DFT results

Formula; Space group; Case; Theory; Remark; Result; expt.
Nb10CoIr; C2/m; -; LDA (VWN); doubtful: it includes the strain energy of another functional's geometry; mixing energy relative to Nb5Ir and Nb5Co in the Cmmm structure -0.651 meV atom⁻¹; -
Mg2Hg3O5; I4/mmm; -; PBEsol; without LO-TO splitting; highest Γ-point phonon frequency 456 cm-1; -
Hf3Se4Te2; C2/m; -; rVV10; -; bulk modulus K 31 GPa; -
Ta3Pd2; I4/mmm; -1% biaxial strain in the (001) plane; HSE06; doubtful; E(ε) − E(0) 3.121 meV atom⁻¹; -
Sn3C; R-3m; -; PBEsol; -; resistivity ρ at 300 K 23.5 μΩ·cm; -
Pd3Au; Cmmm; -; r²SCAN; -; resistivity ρ at 300 K 10.2 μΩ·cm; -
CuPt-type PdAg; -; -; RPA@r2SCAN; -; formation energy per atom -0.10 eV per atom; -
Sc4AsP2Te; Cmmm; -; MS0; -; cell volume per atom 21.0 Å³/atom; -
Zr2Si3; Fdd2; -; r²SCAN; -; cell volume per atom 16.5 Å³/atom; -
ZnN6; C2; -; PBEsol; -; "reciprocal of the direction-averaged inverse hole effective mass 1.806 m₀; VRH shear modulus G 7.42 GPa; E_VRH 19.39 GPa; VRH Poisson's ratio 0.307; isotropic aggregate V_P 3.258 km/s; polycrystalline transverse sound velocity 1.720 km/s"; -
Mg2Rh; C2/m; -; HISS; -; cell volume per atom 17.0 Å³/atom; -
HfCl2IBr; Pc; -; HSEsol; -; computed VBM–CBM gap 3.74 eV; -
Ba2TlNbO6; I4/m; -; HSE06; -; bulk modulus K 143 GPa; -
Al4N2AsSb; Pmm2; -; HSE06; -; cell volume per atom 16.5 Å³/atom; -
Ba2Ca2SbTe2Cl; I4/mmm; -; PET-MAD-S 1.6 (machine-learned potential); doubtful: the cell and its end members may not have kept one structure; mixing energy relative to Ba4SbTe2Cl and Ca4SbTe2Cl in the I4/mmm structure 47.44 meV atom⁻¹; -
HfTi2SnC4; P3m1; -; PBEsol; -; Debye temperature Θ_D from the average sound velocity 385.8 K; -
Ni2CuAl; I-4m2; -; r²SCAN; -; "mean density of states in a window of roughly ±0.2 eV centred on E_F 0.493 states/eV per atom; ⟨v_F⟩ 4.940 10⁵ m/s; free-carrier plasma energy averaged over all directions 5.574 eV; ħω_p,ab 4.827 eV; Drude plasma energy ħω_p along the c axis 6.829 eV; bulk resistivity × MFP, directional mean 8.832 10⁻¹⁶ Ω m²"; -
Hg3ZnS4; Amm2; at 2 GPa; PET-OMat-S (machine-learned potential); -; lowest zone-center optical phonon frequency (negative if imaginary) 21.41 cm-1; -
Ba3Sc4O9; R-3m; with the lattice vectors of Ba3Lu4O9; r²SCAN; -; "average nearest-neighbor distance ⟨d_NN⟩ 2.265 Å; average distance from the Sc site to its 6 nearest neighbors 2.211 Å"; -
Sr2GeO4; Ama2; -; r²SCAN; -; low-frequency dielectric constant 12.7; -
GaAl2N3; I-4m2; +0.8% uniaxial strain along [100]; GLLB-SC; -; computed VBM–CBM gap 5.03 eV; GaAl2N3 (alloy, P63mc): band gap = 4.87 eV (film, optical transmittance and reflectance)
MgIn3O; Pm-3m; -; MACE-MPA-0 (machine-learned potential); -; cell volume per atom 20.3 Å³/atom; -
Ag2SnGeAs2; P1; -; HSE06; -; computed VBM–CBM gap 0.00 eV; -
Nb2CSi; Imm2; -; PBEsol; -; lowest zone-center optical phonon frequency (negative if imaginary) 183.6 cm-1; -
BaSr3Co2Pd2N2; Fmmm; (010) in-plane biaxial strain of +0.5%; r²SCAN; -; lowest zone-center optical phonon frequency (negative if imaginary) -32.72 cm-1; -
HfPd2Sn; Fm-3m; with the lattice vectors of LiPd2Sn; BEEF-vdW; -; lowest zone-center optical phonon frequency (negative if imaginary) 129.1 cm-1; -
RuIr2Zn6Pd3; Cmmm; -; vdW-DF-C09; -; mean density of states in a window of roughly ±0.4 eV centred on E_F 0.551 states/eV per atom; -
Tl3H2Br; Immm; 1.5 GPa; r²SCAN; -; mean density of states in a window of roughly ±0.2 eV centred on E_F 0.234 states/eV per atom; -
Cr2Tl; I4/mmm; -; HSE06; -; Debye temperature Θ_D from the average sound velocity 388.3 K; -
Sr3CaN4H2; P1; -; r2SCAN+SOC; doubtful: it includes the strain energy of another functional's geometry; mixing energy relative to Sr2N2H and Ca2N2H in the C2/c structure 6.262 meV atom⁻¹; -
Bi4As2S3; P-3m1; -; HSE06+D3; -; computed lowest direct band-gap energy E_dir 1.239 eV; -
ordered MgS0.2Se0.8; Immm; -; r²SCAN; -; bulk modulus K 69 GPa; -